KCuNbN₂ (P-4m2), (100) in-plane biaxial strain of +1.6%
functional: PET-MAD-S 1.6 (machine-learned potential)
mean atomic volume: 17.4 Å³/atom

La₂FeP₂Se (P-6m2)
functional: MACE-MPA-0 (machine-learned potential)
mean atomic volume: 31.3 Å³/atom

InPS₄ (I-4)
functional: PBE
mean atomic volume: 26.1 Å³/atom
experimental value: volume = 23.87 Å³/atom (diffraction)

Be₃ZnS₃Se (R3m)
functional: r2SCAN
mean atomic volume: 16.4 Å³/atom

vanadium(III) nitride (VN) (I4/mmm)
functional: PBE
mean atomic volume: 8.7 Å³/atom
experimental value: VN (Fm-3m): volume = 8.77 Å³/atom (diffraction)

ZrSiO4 (Pmc21)
functional: MACE-MPA-0 (machine-learned potential)
mean atomic volume: 17.9 Å³/atom
experimental value: ZrSiO4 (I41/amd): volume = 10.90 Å³/atom (diffraction)

YSc₄N₅ (C2/m), (001) in-plane biaxial strain of -1%
functional: r2SCAN
mean atomic volume: 11.9 Å³/atom

InAuSe (P4/mmm)
functional: PBE
mean atomic volume: 28.9 Å³/atom

ordered GaTe₀.₂₅Se₀.₃₇₅S₀.₃₇₅ (P3m1)
functional: PBE+D3(BJ)
mean atomic volume: 24.6 Å³/atom

Ba2SnTiO6 (Amm2)
functional: PBE
mean atomic volume: 14.2 Å³/atom

calcium wolframate (CaWO₄) (I4₁/a), under 6 GPa pressure
functional: CHGNet 0.3.0 (machine-learned potential)
mean atomic volume: 12.5 Å³/atom
experimental value: CaWO4 (I41/a) at ambient pressure: volume = 13.04 Å³/atom (298 K, diffraction)

InBN₂ (R3m)
functional: PBE
mean atomic volume: 10.8 Å³/atom